{"formula": "InAs", "xc": "rVV10", "formation energy from the elements [eV per atom]": -0.2, "experiment": "formation enthalpy -58.6 kJ/mol (298 K)"}
{"formula": "penroseite (NiSe₂)", "xc": "optB86b-vdW", "formation energy from the elements [eV per atom]": -0.3, "experiment": "formation enthalpy -108.78 kJ/mol, or -0.37582 eV/atom"}
{"formula": "WOF₄", "sg": "P1̄, no. 2", "xc": "MS2", "formation energy from the elements [eV per atom]": -2.5, "experiment": "WOF4 (C2/m): formation enthalpy -1500 kJ/mol, or -2.591 eV/atom (alkaline hydrolysis calorimetry)"}
{"formula": "C15b ZrNi₅", "xc": "revPBE+D3", "formation energy from the elements [eV per atom]": -0.3, "experiment": "formation enthalpy -210 kJ/mol"}
{"formula": "Mn3B4", "sg": "Immm", "xc": "BEEF-vdW", "formation energy from the elements [eV per atom]": -0.4, "experiment": "formation enthalpy -236.4 kJ/mol (orthorhombic, 298 K)"}
{"formula": "YLF (LiYF₄)", "xc": "vdW-DF2", "formation energy from the elements [eV per atom]": -4.1}
{"formula": "manganosite (MnO)", "case": "after r2SCAN+U structural relaxation", "xc": "RPA", "remark": "from α-Mn and O₂ molecules", "formation energy from the elements [eV per atom]": -2.0, "experiment": "formation enthalpy -384.8 kJ/mol (298 K, Kubaschewski thermochemical tables)"}
{"formula": "ilmenite NiTiO₃", "sg": "R3̄, no. 148", "xc": "r²SCAN+U", "formation energy from the elements [eV per atom]": -2.5, "experiment": "formation enthalpy -1202 kJ/mol (298 K, Kubaschewski's thermochemical tables)"}
{"formula": "BaAg₂SnS₄", "sg": "I222, no. 23", "xc": "HSE06, corrected for spin-orbit coupling", "formation energy from the elements [eV per atom]": -0.9}
{"formula": "Tl₂Cd₂(SO₄)₃", "sg": "P2₁3, no. 198", "xc": "r²SCAN0", "formation energy from the elements [eV per atom]": -1.5}
{"formula": "AlB2-type MnB₂", "sg": "P6/mmm, no. 191", "xc": "BEEF-vdW, with its ensemble's spread", "formation energy from the elements [eV per atom]": -0.3, "experiment": "formation enthalpy -94.14 kJ/mol (298 K)"}
{"formula": "double perovskite Cs₂NaBiCl₆", "xc": "DFT-r2SCAN", "formation energy from the elements [eV per atom]": -1.9}
{"formula": "Na₃WO₄Cl", "sg": "P4/nmm, no. 129", "xc": "r²SCAN+rVV10", "formation energy from the elements [eV per atom]": -2.3}
{"formula": "full-Heusler Ni₂TiSn", "xc": "RPBE", "formation energy from the elements [eV per atom]": -0.4, "experiment": "formation enthalpy -0.485 eV/atom (298 K, direct reaction calorimetry)"}
{"formula": "Rb₄Ge(P₂S₆)₂", "sg": "C2/c, no. 15", "xc": "r²SCANh", "formation energy from the elements [eV per atom]": -0.8}
{"formula": "tetragonal Na₃PS₄", "sg": "P4̄2₁c, no. 114", "xc": "r²SCAN0", "formation energy from the elements [eV per atom]": -1.1}